At the DFT (LDA) level, HfNb3Mo2N6 [P3m1] shows an enthalpy of formation of -1.25 eV/atom. At the r²SCAN+rVV10 level, CdI2-type germanium diiodide (+0.75% biaxial strain in the (0001) plane) shows a calculated band gap Eg of 2.16 eV. As measured, unstrained GeI2 (P-3m1) has a band gap of 2.59 eV (optical measurement).